Computed values

[r²SCAN+rVV10] wurtzite InP: calculated band gap = 1.13 eV [measured: InP (P63mc): band gap = 1.42 eV (nanostructure, 300 K, photoluminescence)]
[r²SCAN] Ti3PtC (R-3c): calculated band gap = 0.00 eV
[DD-RSH-CAM with spin-orbit coupling] monoclinic P4Se5 (P21, No. 4): calculated band gap = 2.55 eV
[HSE] rhombohedral InSe3Si (R-3, No. 148): calculated band gap = 1.68 eV